Calculated properties

KAgI2 (Cmc21), gap: HSE06, wavelength: 589, thickness: 500 / r²SCAN+rVV10 / theoretical Kane energy of the transition across the least direct gap: 2.07 eV
B2 nickel monoaluminide (Pm-3m, No. 221) / phonons alone in PBEsol, at 300 K / mean free path of electrons at 300 K: 18.3 nm
Ag₂CeBr₆ (P-31m, No. 162) / r²SCAN+rVV10 / energy of formation: -1.18 eV per atom
ZrSnN2 (R3m) / r2SCAN meta-GGA / net moment: 0.00 μB per atom
PtCu2Be3 (R3m) / r2SCAN meta-GGA / volume: 10.2 Å³ per atom
Zr₂N₂Po (P6₃/mmc, No. 194) / r²SCAN+rVV10 / theoretical band gap: 0.00 eV
YPt (Pm-3m, No. 221) / r2SCAN meta-GGA / density: 11.17 g/cm³ / states at Fermi level: 0.512 per eV per atom
Mn2As2O7 (C2/m) / HSE06 hybrid DFT / theoretical band gap: 3.34 eV
PdB (Fm-3m, No. 225) / r2SCAN meta-GGA / net moment: 0.00 μB per atom
SrCu₂GeSe₄ (Ama2, No. 40) / HSE06 hybrid DFT / theoretical band gap: 1.71 eV
spinel-type HgAl₂Se₄ / a calculation of effective masses (r²SCAN on HSE06's structure, without spin-orbit coupling) / mean hole mass: 0.56 mₑ / density-of-states mass of the electrons: 0.07 mₑ / electron mass in the lightest direction: 0.08 mₑ / electron mass in the heaviest direction: 0.08 mₑ / electrons' distance to the next band at their edge: 0.41 eV / density-of-states mass of the holes: 4.76 mₑ
lithium aluminium chloride (I-4, No. 82) / r2SCAN meta-GGA / volume: 26.9 Å³ per atom [experimental value: LiAlCl4 (P21/c): volume = 24.63 Å³/atom (diffraction)]
zinc cadmium selenocyanate (P1, No. 1) / HSE06 hybrid DFT / theoretical least direct gap: 4.36 eV
Sn2ClF3 (P213) / r²SCAN+rVV10 / energy of formation: -2.17 eV per atom
Sc₄Re₅Al₃ (P-6m2, No. 187) / PBEsol, at 300 K with vibrations / volume at 300 K with vibrations by PBEsol: 17.27 Å³ per atom
Hg₂Si₂O₅ (C2, No. 5) / HSE06 hybrid DFT / theoretical band gap: 4.62 eV